Computed values

Compound, Symmetry, Case, lab value, Theory, Remark, Result
Cu₅FeO₄, C2, -, -, HSE06, -, heat of formation -0.76 eV per atom
PtI2Br2, Cmmm, -, -, r2SCAN+rVV10, -, mean atomic volume 29.9 A^3/atom
In₂NbO₅, P2₁/c, -, -, r2SCAN, -, mean atomic volume 14.0 A^3/atom
Sr₂As₃O₉I, P3̄, -, -, r2SCAN+rVV10, -, B_0 56 GPa
SrZr2NbN5, C2/m, -, -, r2SCAN, -, heat of formation -1.51 eV per atom
MnScTiO₅, Cmc2₁, -, -, r2SCAN+U, the magnetic order is undecided, maximum local magnetic moment 3.29 μ_B; saturation magnetisation μ_0M_s 0.48 T; energy advantage of parallel spin alignment over the best alternative arrangement 0.0 meV per magnetic atom
Ca₂SnN₂, Cmce, -, -, r2SCAN, -, net magnetization 0.00 μ_B/atom
lanthanum aluminium oxide, P1̄, -, -, r2SCAN, -, shear modulus of elasticity 42 GPa; E-modulus 110 GPa
Cs₃Li₂Al₃TiF₁₈, R3m, -, -, r2SCAN, -, net magnetization 0.00 μ_B/atom
SrCaScRuO₆, P2₁, -, -, r2SCAN, -, theoretical density 5.01 g/cm^3; E_hull (compound itself excluded from the hull) 12 meV/atom; cohesive energy 5.88 eV per atom
CsNi₃Ag₅, P6/mmm, -, -, r2SCAN, the magnetic order is undecided, maximum local magnetic moment 0.48 μ_B; saturation magnetisation μ_0M_s 0.08 T; absolute DOS spin polarization at E_F 35 %; energy advantage of parallel spin alignment over the best alternative arrangement 0.0 meV per magnetic atom
InAlNbTe₅, P1̄, -, -, r2SCAN+rVV10, -, mean atomic volume 31.9 A^3/atom
V2Si3C3H2S4, P3m1, -, -, r2SCAN, -, theoretical density 3.03 g/cm^3; cohesive energy 5.03 eV per atom; DOS at E_F 0.155 per eV per atom
MnV2S3, R-3c, -, -, r2SCAN, -, B_0 90 GPa
BiNbSb₂Te₆, P1, spin-unpolarized, -, r2SCAN+rVV10, -, heat of formation -0.25 eV per atom
BeAl₂Ge₂As₄, R3̄m, -, -, r2SCAN+rVV10, -, heat of formation -0.06 eV per atom
MnRu₃(101̄3) surface, P6₃/mmc, -, -, r2SCAN, -, surface energy σ 2.73 J/m2
Sc₃Ge₂, I4̄2d, -, -, r2SCAN, -, mean atomic volume 20.9 A^3/atom
Ba₂Fe₂Zn₂As₃P, P4mm, "double counting: fixed, kelvin: 600", -, "PBEsol+DMFT at 600 K with a fixed double counting, paramagnetic", -, paramagnetic DMFT band gap 0.0 eV; mass renormalisation factor within DMFT 2.10; DMFT Sommerfeld coefficient per mole of formula units 20.8 mJ/(mol K²); largest dynamically screened local magnetic moment along a single axis in the paramagnetic phase (DMFT) 1.00 μ_B; largest instantaneous local magnetic moment along one axis from DMFT 2.09 μ_B
Ba₂NiIrO₆, Fm3̄m, transition: Néel, -, r2SCAN+U fit to orders, -, Weiss temperature θ from a fit to spin-configuration energies 54 K
MnPdF₄, R3̄, -, -, r2SCAN+U, -, shear modulus of elasticity 36 GPa; E-modulus 99 GPa
GaO(CO₂)F, P6₃mc, -, -, r2SCAN+rVV10, -, heat of formation -1.79 eV per atom
ThFeCH, P4₂/mmc, -, -, r2SCAN, -, net magnetization 0.00 μ_B/atom
NbFe₂B₄, Immm, -, -, r2SCAN, -, net magnetization 0.00 μ_B/atom
AgGa₂As, C2, -, -, r2SCAN+rVV10, -, theoretical density 6.69 g/cm^3; E_hull (compound itself excluded from the hull) 43 meV/atom; cohesive energy 3.26 eV per atom; DOS at E_F 0.16 per eV per atom
CsCuF₄, C2/c, -, -, r2SCAN+U, -, theoretical density 4.48 g/cm^3
TiSbCO5, C2/m, -, -, r2SCAN+U+rVV10, -, mean atomic volume 15.8 A^3/atom
CrP₂O₇, P2₁/c, -, -, r2SCAN+U, -, shear modulus of elasticity 46 GPa; E-modulus 116 GPa
calcium monoselenide, P6₃/mmc, -, CaSe (Fm-3m): smallest direct gap 4.9 eV, HSE06, -, theoretical smallest valence-to-conduction band separation at the same k-point 3.52 eV
(ClF6)(BF4), P4/n, (112) surface, -, r2SCAN, perhaps lowered by a distortion, surface energy σ 0.11 J/m2
Co₂Rh, I4/mmm, -, -, r2SCAN+DMFT at 600 K with a fixed double counting, -, "proportion of states on the magnetic ions at the poorer edge of the DMFT band gap, defined as 0 if the gap is absent or set by a broad band 0.00 %"
gamma-LiV₂O₅, -, -, -, r2SCAN+U, -, heat of formation -2.44 eV per atom